Computed values

Be$_{3}$CdSeTe$_{3}$ (No. 160) by PBEsol → calculated smallest direct gap 0.907 eV
Mg2Cd2Hg2TeS5 (C2) by HISS (remark: without LO-TO splitting) → highest zone-center phonon frequency 346 cm-1
CaMgSe2 (R-3m) by r²SCAN → elastic Debye temperature 354.8 K
AlB2N3 (Imm2), +2% biaxial strain in the (010) plane, other dimensions held by optB88-vdW → calculated band gap 3.36 eV
MnO$_{6}$SnSr$_{2}$ (No. 87), +1.2% biaxial strain in the (001) plane by LDA+U → largest spin moment on one atom 2.855 μB
Ca$_{2}$SSe$_{2}$Sr (No. 71), -2.4% biaxial strain in the (001) plane by r²SCAN (remark: without LO-TO splitting) → highest zone-center phonon frequency 257 cm-1
TiP-type AsZr, started as P63/mmc by MS1 → density of states within about 0.2 eV of the Fermi level 0.305 states/eV per atom
BrCl$_{5}$CsGeTl (No. 44) by PBEsol → volume 28.2 Å³/atom
BNi$_{6}$Y$_{2}$ (No. 225) by optB86b-vdW (remark: doubtful: it includes the strain energy of another functional's geometry) → formation energy -0.43 eV/atom
GeLaRu (No. 194) by PBEsol → phonon-limited resistivity at 300 K 55.3 μΩ cm
AlO$_{4}$V (No. 216), +2% biaxial strain in the (001) plane by LDA → lowest optical phonon at the zone centre (negative if imaginary) 18.40 cm⁻¹
ZnO (F-43m), -0.8% biaxial strain in the (110) plane by vdW-DF2 → volume 12.9 Å³/atom; vs lab value: unstrained ZnO (P63mc): volume 11.90 Å³/atom (293 K, diffraction)
N$_{4}$Y$_{3}$Zr (No. 65) by PET-OMat-S (machine-learned potential) → formation energy -1.82 eV/atom
V$_{3}$W$_{5}$ (No. 123) by PBEsol → volume 14.6 Å³/atom
GeO$_{4}$Sr$_{2}$ (No. 40), -3% biaxial strain in the (010) plane by r²SCAN → volume 15.3 Å³/atom
ZrZnGa2 (P4/mmm), at 1.5 GPa by SG4 (remark: without LO-TO splitting) → highest zone-center phonon frequency 251 cm-1
SrSnBr6 (Fm-3m) by PBEsol → shear modulus (Hill average) 5.64 GPa, Young's modulus (Hill average) 15.45 GPa, elastic constant C11 51.49 GPa, elastic constant C12 4.12 GPa, elastic constant C44 0.81 GPa
MgO$_{4}$Se (No. 82) by r²SCAN+D4 → mean electron effective mass 0.65 m_e
As$_{2}$B$_{4}$NP (No. 6) by rSCAN (remark: doubtful: it includes the strain energy of another functional's geometry) → formation energy -0.11 eV/atom
CuFr$_{5}$O$_{2}$Te (No. 123) by PBEsol (remark: doubtful: the gap is so narrow that the bands may be inverted) → hole mass (harmonic mean over directions) 1.932 m_e
AgAuLaPt (No. 160) by BEEF-vdW → formation energy -0.66 eV/atom
ordered Sc$_{0.25}$Ga$_{0.5}$Al$_{0.25}$N (No. 10) by PBEsol → volume 9.6 Å³/atom
delafossite CoO$_{2}$Pd, +1.5% uniaxial strain along [1-100], other dimensions held by LDA → density of states within about 0.2 eV of the Fermi level 0.177 states/eV per atom, mean Fermi velocity 4.904 10⁵ m/s
Ge$_{2}$Rh$_{2}$Ti (No. 139) by r²SCAN (remark: without LO-TO splitting) → highest zone-center phonon frequency 341 cm-1
LiNa$_{2}$S$_{3}$SbSe (No. 8) by HSE06 → calculated band gap 2.73 eV
AlGe$_{2}$Sb (No. 122) by PBEsol → formation energy 0.07 eV/atom
ordered Ti$_{0.5}$Zr$_{0.5}$Cu (No. 99) by MACE-MPA-0 (machine-learned potential) → elastic constant C44 70.92 GPa, Poisson's ratio (Hill average) 0.317, longitudinal speed of sound in a polycrystal 5.169 km/s, transverse speed of sound in a polycrystal 2.675 km/s, elastic Debye temperature 353.7 K
HfSi$_{2}$Ta$_{3}$ (No. 42) by PBEsol → volume 16.3 Å³/atom
orthorhombic GeN$_{2}$Zn (No. 33), +1.5% biaxial strain in the (001) plane by r²SCAN → static dielectric constant 10.5
BaMg2CdGa (I4mm) by PET-MAD-S 1.6 (machine-learned potential) → elastic constant C44 23.22 GPa, Poisson's ratio (Hill average) 0.299, longitudinal speed of sound in a polycrystal 3.526 km/s, transverse speed of sound in a polycrystal 1.887 km/s, elastic Debye temperature 207.7 K
ClF$_{6}$Na (No. 148) by PET-MAD-S 1.6 (machine-learned potential) → formation energy -1.19 eV/atom
ordered Zr$_{0.5}$Ti$_{0.5}$Si (No. 31) by LAK (remark: doubtful: it includes the strain energy of another functional's geometry) → formation energy -0.79 eV/atom